Simulation summary

Experimentally, unstrained Au2S (Pn-3m) has a = 5.021 Å (diffraction). Experimentally, unstrained Au2S (cubic, Pn-3m) has a density of 11 g/cm³ (298 K).
Task: estimate the hybrid DFT (HSE06) result for the gold sulfide Au2S (space group Pn-3m, No. 224) (ε_[111] = +1.6%, uniaxial).
Answer: lattice constant a 5.307 Å, density 9.471 g/cm³, mean distance to the nearest neighbour 2.298 Å, shortest distance from S to its first shell of neighbours 2.297 Å, longest distance from S to its first shell of neighbours 2.301 Å and mean transverse strain -0.734 %

Task: estimate the hybrid DFT (HSE06) result for the rubidium magnesium antimonide RbMg4Sb3 (space group P4/mmm, No. 123) (pressure: 4 GPa).
Answer: lattice constant a 4.558 Å, lattice constant c 10.62 Å, density 4.124 g/cm³, mean distance to the nearest neighbour 2.908 Å, shortest distance from Sb to its first shell of neighbours 2.766 Å and longest distance from Sb to its first shell of neighbours 2.897 Å

Task: estimate the DFT (r2SCAN) result for L12 Ni3Co (space group Pm-3m, No. 221).
Answer: lattice constant a 3.488 Å, density 9.194 g/cm³, mean distance to the nearest neighbour 2.467 Å and mean distance from Ni to its 12 nearest neighbours 2.467 Å

Experimentally, Ca2Pd2Cd (Immm) has a = 4.446, b = 5.902, c = 8.631 Å (Guinier powder X-ray diffraction, on the paper's own axes).
Q: What does DFT (r2SCAN) give for Ca2Pd2Cd intermetallic (space group Immm, No. 71)?
A: The lattice constant a is 4.471 Å, the lattice constant b is 5.887 Å, the lattice constant c is 8.596 Å, the density is 5.951 g/cm³ and the mean distance to the nearest neighbour is 2.841 Å.

Task: estimate the DFT (PBEsol) result for InGaBP3 (space group P3m1, No. 156).
Answer: lattice constant a 3.726 Å, lattice constant c 9.369 Å, density 4.250 g/cm³, mean distance to the nearest neighbour 2.196 Å, shortest distance from B to its first shell of neighbours 1.939 Å and longest distance from B to its first shell of neighbours 1.939 Å

Task: estimate the DFT (r2SCAN) result for BaSr3Zn4In4 intermetallic (space group Pm, No. 6).
Answer: lattice constant a 8.068 Å, lattice constant b 4.860 Å, lattice constant c 8.375 Å, density 5.670 g/cm³, mean distance to the nearest neighbour 2.973 Å and β of the conventional cell 91.46 °

Task: estimate the DFT (PBEsol) result for Pt2Ni2CuRu3 (space group Fmmm) (+1% biaxial strain in the (001) plane).
Answer: lattice constant a 7.373 Å, lattice constant b 7.454 Å, lattice constant c 7.568 Å, density 13.96 g/cm³, mean distance to the nearest neighbour 2.621 Å and shortest distance from Ru to its first shell of neighbours 2.621 Å

Task: estimate the DFT (PBEsol) result for ordered Ga0.5Al0.5P (space group R-3m, No. 166) (+1% biaxial strain parallel to (0001)).
Answer: lattice constant a 3.875 Å, lattice constant c 38.56 Å, density 3.152 g/cm³, mean distance to the nearest neighbour 2.304 Å, shortest distance from Al to its first shell of neighbours 2.394 Å and longest distance from Al to its first shell of neighbours 2.592 Å

Task: estimate the DFT (r2SCAN) result for ordered Sn0.25Si0.25Ge0.5 (space group P-4m2, No. 115) (-2.25% biaxial strain parallel to (001)).
Answer: lattice constant a 4.018 Å, lattice constant c 5.955 Å, density 5.043 g/cm³, mean distance to the nearest neighbour 2.460 Å, shortest distance from Si to its first shell of neighbours 2.417 Å and longest distance from Si to its first shell of neighbours 2.417 Å

Task: estimate the DFT (r2SCAN) result for CdZn2S2Se (space group P3m1, No. 156).
Answer: lattice constant a 3.982 Å, lattice constant c 9.836 Å, density 4.749 g/cm³ and mean distance to the nearest neighbour 2.398 Å

Task: estimate the DFT (r2SCAN) result for AlBN2 (space group Pmn2_1, No. 31) (+1% biaxial strain parallel to (100)).
Answer: lattice constant a 2.817 Å, lattice constant b 5.067 Å, lattice constant c 4.563 Å, density 3.356 g/cm³, mean distance to the nearest neighbour 1.649 Å and shortest distance from N to its first shell of neighbours 1.557 Å

Task: estimate the DFT (r2SCAN) result for BeZn4Se2Te3 (space group Cm) (at 2 GPa).
Answer: lattice constant a 21.22 Å, lattice constant b 4.089 Å, lattice constant c 5.772 Å, density 5.589 g/cm³, mean distance to the nearest neighbour 2.427 Å and shortest distance from Te to its first shell of neighbours 2.436 Å